Crystal & Space group & Case & lab value & Method & Result \\
\hline
alpha-molybdenum disilicide & - & - & volume = 13.42 Å³/atom (diffraction) & DFT (r2SCAN) & V/N 13.4 Å3/atom \\
Li18CaMg2Hf6Zr6N24 & C2/m & - & - & DFT (r2SCAN) & G 107 GPa; E 258 GPa \\
HfZrFe2Ru2Si2 & P-4m2 & - & - & DD-r²SCANH with spin-orbit coupling & DD-r²SCANH direct–fundamental gap difference Eg,dir − Eg 0.00 eV \\
hexagonal Ca3SnO & P6_3/mmc & - & - & DFT (r2SCAN) & calculated band gap 0.57 eV \\
triclinic InGa7O12 & P-1 & - & - & r²SCANh & magnetization M 0.00 μ_B/atom \\
monoclinic Cu3Ga3Si5P8S4 & C2 & - & - & derived from a search for surface states (r²SCAN) & fraction of the bulk semilocal band gap retained at the surface 76 % \\
langasite-type La3Ga5HfO14 & - & - & - & hybrid DFT (HSE06) & calculated direct band gap 5.61 eV \\
K2PbSnI2Cl4 & P21/c & S on Cl's site & - & the study of a defect (r²SCAN+rVV10, against HSE06's band edges, with one trapped carrier's self-interaction removed) & E_f(defect) at EF = (EV + EC)/2 for the most favorable chemical potentials 0.39 eV \\
tetragonal Ba8Hf6O19 & P4/nmm & - & - & DFT (r2SCAN) & elongation of the equilibrium crystal shape 1; flatness of the equilibrium crystal habit 3.98; fractional area of the dominant set of symmetry-equivalent faces on the Wulff polyhedron 67 %; area-weighted mean surface energy from the Wulff construction 0.53 J m-2; energy of formation of a 5 nm nanocrystal -3.383 eV per atom; Wulff shape sphericity Ψ 0.64 \\
monoclinic KSc21Te32 & P2/m & - & - & r²SCAN+rVV10 & K0 39 GPa \\
tetragonal Zr8Ru2N5 & P4/mmm & - & - & DFT (r2SCAN) & energy relative to competing phases 18 meV atom⁻¹; density of states at the Fermi level 0.23 per eV per atom \\
tetragonal LaCuAl3 & I4mm & - & - & DFT (r2SCAN) & V/N 19.6 Å3/atom \\